compound  symmetry  system  expt.  method  result
Mg3VO4  Pm-3m  -  -  r2SCAN  unit-cell parameter a 4.232 Å
cubic Al$_3$Ti  -  $\mathrm{Mg_{Ti}}$, 1 in every 8 substituted  -  r2SCAN  unit-cell parameter a 3.972 Å; ⟨d⟩ from the doped site to its 12 NNs 2.833 Å; atomic volume change ΔΩ/Ω$_0$ 1.204 %
triclinic MnNa$_2$O$_7$P$_2$  P-1, #2  -  -  HSE06  unit-cell parameter a 5.356 Å; lattice parameter b 6.629 Å; length of lattice vector c 9.458 Å
tetragonal AlCCrFe$_2$  P4/mmm, #123  -  -  r2SCAN  unit-cell parameter a 3.781 Å; length of lattice vector c 3.913 Å
tetragonal CdCu$_2$SnTe$_4$  I-42m, #121  $\mathrm{Se_{Cd}}$, 1 in every 4 substituted  -  r2SCAN  unit-cell parameter a 6.276 Å; length of lattice vector c 12.36 Å; ⟨d⟩ from the doped site to its 4 NNs 3.008 Å; atomic volume change ΔΩ/Ω$_0$ 0.556 %
1T-S$_2$Ta  P-3m1, #164  $\mathrm{La_{Ta}}$, 1 in every 9 substituted  -  r²SCAN+D3(BJ)  unit-cell parameter a 3.475 Å; length of lattice vector c 5.866 Å; ⟨d⟩ from the doped site to its 6 NNs 2.749 Å; atomic volume change ΔΩ/Ω$_0$ 5.668 %
Bi2InS4Cl  C2/m  Si substituting for Bi, 1 in 6  -  r2SCAN  unit-cell parameter a 12.66 Å; lattice parameter b 3.854 Å; length of lattice vector c 9.105 Å; ⟨d⟩ from the doped site to its 3 NNs 2.174 Å; atomic volume change ΔΩ/Ω$_0$ 1.119 %
Y2Si2O7  P21/m  Sn substituting for Y, 1 in 8  -  HSE06  unit-cell parameter a 5.041 Å; lattice parameter b 8.070 Å; length of lattice vector c 7.345 Å; ⟨d⟩ from the doped site to its 7 NNs 2.389 Å; atomic volume change ΔΩ/Ω$_0$ -0.131 %
monoclinic C$_5$GeSi$_5$Sn  Pm, #6  $\mathrm{Sb_{Sn}}$, 1 in every 4 substituted  -  r2SCAN  unit-cell parameter a 5.790 Å; lattice parameter b 3.272 Å; length of lattice vector c 8.016 Å; ⟨d⟩ from the doped site to its 4 NNs 2.201 Å; atomic volume change ΔΩ/Ω$_0$ -0.059 %
tetragonal CdHg$_2$S$_4$Zn  I-42m, #121  $\mathrm{Cu_{Zn}}$, 1 in every 4 substituted  -  r2SCAN  unit-cell parameter a 5.736 Å; length of lattice vector c 11.61 Å; ⟨d⟩ from the doped site to its 4 NNs 2.284 Å; atomic volume change ΔΩ/Ω$_0$ -0.778 %
BaBOF3  P21/c  S substituting for F (site 1 of 3), 1 in 24  -  HSE06  unit-cell parameter a 4.753 Å; lattice parameter b 15.83 Å; length of lattice vector c 4.403 Å; average distance from the dopant site to its nearest neighbor 1.967 Å; atomic volume change ΔΩ/Ω$_0$ 3.020 %
Cs2NaYbCl6  Fm-3m  -  a = 10.59 Å (cubic elpasolite, 10 K, elastic neutron diffraction)  PBEsol  unit-cell parameter a 10.58 Å
K2ScRuO6  Fm-3m  Ba substituting for K, 1 in 8  -  r2SCAN  unit-cell parameter a 7.973 Å; ⟨d⟩ from the doped site to its 12 NNs 2.805 Å; atomic volume change ΔΩ/Ω$_0$ 0.801 %
PuIr2  Fd-3m  W substituting for Pu, 1 in 8  -  PBEsol  unit-cell parameter a 7.437 Å; ⟨d⟩ from the doped site to its 16 NNs 3.064 Å; atomic volume change ΔΩ/Ω$_0$ -1.657 %
Ba3O  Cmme  -  -  r2SCAN  unit-cell parameter a 6.394 Å; lattice parameter b 20.84 Å; length of lattice vector c 6.670 Å; mass per unit volume 3.198 g/cm3; mean nearest-neighbour (NN) spacing 3.013 Å; minimum distance between any two atoms 2.489 Å
trigonal Be$_3$HgTe$_6$Zn$_2$  P3m1, #156  -  -  r2SCAN  unit-cell parameter a 4.192 Å; length of lattice vector c 20.99 Å
cubic CTi$_2$  -  $\mathrm{Y_{Ti}}$, 1 in every 32 substituted  -  r2SCAN  unit-cell parameter a 8.671 Å; ⟨d⟩ from the doped site to its 3 NNs 2.367 Å; atomic volume change ΔΩ/Ω$_0$ 1.812 %
tetragonal AlN$_7$Sc$_6$  I4/mmm, #139  $\mathrm{Zr_{Sc}}$ (site 1 of 3), Zr doping level: 8.33%  -  r2SCAN  unit-cell parameter a 3.156 Å; length of lattice vector c 31.08 Å; ⟨d⟩ from the doped site to its 6 NNs 2.215 Å; atomic volume change ΔΩ/Ω$_0$ 0.449 %
skippenite (Bi2Se2Te)  R-3m  O substituting for Se, 1 in 14  -  r²SCAN+D3(BJ)  unit-cell parameter a 4.206 Å; ⟨d⟩ from the doped site to its 3 NNs 2.306 Å; atomic volume change ΔΩ/Ω$_0$ -1.338 %
Ta12AgIr14  Fmm2  -  -  r2SCAN  unit-cell parameter a 11.83 Å; lattice parameter b 12.07 Å; length of lattice vector c 11.99 Å
CuHg2GaS4  I-42m  -  -  r2SCAN  unit-cell parameter a 5.546 Å; length of lattice vector c 11.50 Å; mass per unit volume 6.222 g/cm3; mean nearest-neighbour (NN) spacing 2.372 Å; average bond length from S to its 4 closest atoms 2.437 Å
tetragonal Ag$_2$Ba$_2$O$_2$Se$_2$Zn  I4/mmm, #139  -  -  r2SCAN  unit-cell parameter a 4.226 Å; length of lattice vector c 20.27 Å; mass per unit volume 6.842 g/cm3; mean nearest-neighbour (NN) spacing 2.543 Å; average bond length from Zn to its 4 closest atoms 2.113 Å
monoclinic AuBa$_4$Sr  P2$_1$/m, #11  $\mathrm{Pd_{Au}}$, 1 in every 4 substituted  -  r2SCAN  unit-cell parameter a 7.125 Å; lattice parameter b 8.683 Å; length of lattice vector c 10.61 Å; ⟨d⟩ from the doped site to its 6 NNs 3.264 Å; atomic volume change ΔΩ/Ω$_0$ -0.553 %
orthorhombic Al$_6$Mn  -  -  a = 7.552, b = 6.498, c = 8.87 Å (on the paper's own axes)  r2SCAN  unit-cell parameter a 7.472 Å; lattice parameter b 6.396 Å; length of lattice vector c 8.759 Å
L10 CoPt  P4/mmm  -  a = 2.691, c = 3.684 Å (diffraction); CoPt (phase not stated): density 15.7 g/cm³ (X-ray density)  PBEsol  unit-cell parameter a 2.656 Å; length of lattice vector c 3.661 Å; mass per unit volume 16.33 g/cm3; mean nearest-neighbour (NN) spacing 2.623 Å; average bond length from Co to its 12 closest atoms 2.634 Å
MgAl2O4  I41/amd  As substituting for O, 1 in 16  -  r2SCAN  unit-cell parameter a 5.810 Å; length of lattice vector c 8.284 Å; ⟨d⟩ from the doped site to its 4 NNs 2.385 Å; atomic volume change ΔΩ/Ω$_0$ 6.077 %
tetragonal Ag$_2$GeTe$_4$Zn  I-42m, #121  $\mathrm{I_{Te}}$, 1 in every 16 substituted  -  r2SCAN  unit-cell parameter a 6.186 Å; length of lattice vector c 12.98 Å; ⟨d⟩ from the doped site to its 4 NNs 2.933 Å; atomic volume change ΔΩ/Ω$_0$ 1.356 %
Mg3Sn2ZnO6  Pm  F substituting for O (next to 1 Mg and 3 Sn), 1 in 24  -  rVV10  unit-cell parameter a 3.571 Å; lattice parameter b 4.262 Å; length of lattice vector c 10.74 Å; ⟨d⟩ from the doped site to its 4 NNs 2.434 Å; atomic volume change ΔΩ/Ω$_0$ 2.164 %
hexagonal Al$_2$Cu$_3$Ti  P6$_3$/mmc, #194  $\mathrm{Si_{Al}}$, 1 in every 12 substituted  -  r2SCAN  unit-cell parameter a 4.097 Å; length of lattice vector c 11.08 Å; ⟨d⟩ from the doped site to its 7 NNs 2.491 Å; atomic volume change ΔΩ/Ω$_0$ -0.518 %
orthorhombic CdCu$_2$Nd$_2$  Cmmm, #65  -  -  PBEsol  unit-cell parameter a 4.219 Å; lattice parameter b 13.96 Å; length of lattice vector c 3.740 Å; mass per unit volume 7.960 g/cm3; mean nearest-neighbour (NN) spacing 2.754 Å; minimum distance between any two atoms 2.501 Å
tetragonal AuCl$_3$Fr  I4/mmm, #139  $\mathrm{Te_{Cl}}$ (site 1 of 2), 1 in every 24 substituted  -  r2SCAN  unit-cell parameter a 7.624 Å; length of lattice vector c 11.15 Å; average distance from the dopant site to its nearest neighbor 2.488 Å; atomic volume change ΔΩ/Ω$_0$ 2.204 %
tetragonal As$_2$GeZn  P-4m2, #115  $\mathrm{Sn_{Ge}}$, 1 in every 8 substituted  -  r2SCAN  unit-cell parameter a 4.003 Å; length of lattice vector c 5.703 Å; ⟨d⟩ from the doped site to its 4 NNs 2.620 Å; atomic volume change ΔΩ/Ω$_0$ 1.445 %